crystal & symmetry & system & functional & remark & result & expt. \\
\hline
AlTaNb2W4 & C2/m & - & GGA-PBEsol & - & density of states within about 0.2 eV of the Fermi level 0.531 states/eV per atom & - \\
TaNi3Si2 & C2/m & - & r²SCAN-L & doubtful: it includes the strain energy of another functional's geometry & formation energy -0.44 eV per atom & - \\
Mg3ZnSn2Si2O12 & P1 & - & SevenNet-l3i5+D3(BJ) (machine-learned potential) & - & lowest optical phonon at the zone centre (negative if imaginary) 109.1 cm⁻¹ & - \\
Hf4ZnIn3 & I4/mmm & - & r²SCAN & - & density of states within about 0.2 eV of the Fermi level 0.615 states/eV per atom & - \\
Ag5Se2Cl & C2/m & - & mTASK & - & hole mass (harmonic mean over directions) 0.958 m_e & - \\
IrTeF & P3m1 & - & rev-vdW-DF2 & - & elastic constant C13 39.78 GPa; elastic constant C33 50.61 GPa; elastic constant C44 21.57 GPa; Poisson's ratio (Hill average) 0.306 & - \\
IrPt4Al5 & P4/mmm & - & HSE & - & lowest optical phonon at the zone centre (negative if imaginary) 41.65 cm⁻¹ & - \\
Ru2AgCu4 & R3m & - & GGA-PBEsol & - & theoretical band gap 0.00 eV & - \\
Ta2SnS4Se2 & P3m1 & - & r²SCAN+D3(BJ) & - & volume 21.9 Å³ per atom & - \\
Na2FeC5N6H4O3 & Pnnm & - & GGA-PBEsol & - & longest distance from Na to its first shell of neighbours 2.526 Å & - \\
WMo2 & P-1 & pressure: 5 GPa & PET-OMAD-S (machine-learned potential) & - & volume 15.2 Å³ per atom & - \\
Ir5Cu2Ni & R-3m & - & GGA-PBEsol & - & density 18.15 g/cm³; mean distance to the nearest neighbour 2.520 Å; lattice constant a 4.199 Å; lattice constant c 20.61 Å; mean distance from the Ir site to its first shell of neighbours 2.692 Å & - \\
Al6AsP5 & Cm & - & r²SCAN & - & volume 20.9 Å³ per atom & - \\
KLi2IrH6 & P-3m1 & - & GGA-PBEsol & - & formation energy -0.46 eV per atom & - \\
CoNi4 & R-3m & +1.2% uniaxial deformation along [0001] & r²SCAN-L & - & magnetic moment 0.86 μB per atom & - \\
SnGeSe4 & P-42c & - & revTPSS & - & theoretical smallest direct gap 0.705 eV & - \\
PbIn2SnO6 & R-3 & - & r²SCAN+rVV10 & doubtful & hole mass (harmonic mean over directions) 1.396 m_e & - \\
As2O2Se & I4/mmm & - & MS0 & - & volume 14.2 Å³ per atom & - \\
gamma-zirconium monohydride & - & - & r²SCAN & - & lattice constant a 3.253 Å; lattice constant c 4.960 Å; density 5.837 g/cm³; mean distance to the nearest neighbour 2.045 Å; shortest distance from Zr to its first shell of neighbours 2.045 Å; longest distance from Zr to its first shell of neighbours 2.045 Å & a = 3.243, c = 4.948 Å (diffraction) \\
Au5In2 & Cccm & - & r²SCAN & - & density 15.01 g/cm³; mean distance to the nearest neighbour 2.833 Å; lattice constant a 6.966 Å; lattice constant b 12.65 Å; lattice constant c 6.098 Å; mean distance from the Au site to its first shell of neighbours 2.958 Å & - \\
Cs2HfBr5I & I4mm & - & GGA-PBEsol & - & volume 36.4 Å³ per atom & - \\
VCrPt6 & P-6m2 & - & MACE-MPA-0 (machine-learned potential) & - & lowest optical phonon at the zone centre (negative if imaginary) 48.76 cm⁻¹ & - \\
Hf3NbO8 & Cmmm & - & rMS-RPBEl & doubtful: a missing or small moment may come from starting with too little spin, or none & density of states within about 0.4 eV of the Fermi level 0.406 states/eV per atom & - \\
1T-niobium diselenide & P-3m1 & - & LDA & - & density of states within about 0.2 eV of the Fermi level 0.537 states/eV per atom; mean Fermi velocity 5.228 10⁵ m/s & - \\